DFT results

LaAuSO2 (space group P2_1, No. 4), -3.6% (001) biaxial strain by HSE12 → theoretical minimum vertical band gap 3.027 eV, total energy per atom referenced to zero strain 16.76 meV atom⁻¹, average in-plane stress (tensile positive) -3.804 GPa
SbSeI (space group C2/m, No. 12) by MACE-MPA-0+D3(BJ) (machine-learned potential) → mean atomic volume 31.3 Å3/atom; vs lab value: SbSeI (Pnma): volume 31.15 Å³/atom (diffraction)
BaEu4La (space group P4/mmm, No. 123) by HSE06 (remark: without LO-TO splitting) → highest-frequency Γ mode without LO–TO splitting 75 cm⁻¹
WMo2Pt (space group P42/mmc) by sX-LDA → theoretical bandgap 0.00 eV
Ag2ZnGeSe3S (space group Cm) by HSE06 → ΔHf -0.42 eV atom⁻¹
Mg4NbPN6 (space group Cm, No. 8) by r2SCAN → ρ_calc 3.505 g cm⁻³, mean nearest-neighbour distance 1.852 angstrom, lattice parameter a 5.758 angstrom, b-axis length 9.843 angstrom, unit-cell parameter c 5.102 angstrom, β (conventional cell) 90.61 degrees
AgTeF6 (space group Fm-3m, No. 225), +2.4% (111) biaxial strain by HISS → mean atomic volume 20.9 Å3/atom
HfNb2N (space group P4/nmm, No. 129), (001) plane strained biaxially by +3%, remaining dimensions unchanged by OFR2 (remark: doubtful: the average over energy may be far from the value at the Fermi level itself, and can even change the other way) → electronic DOS in a window of about ±0.2 eV centered on the Fermi energy 0.726 states/eV per atom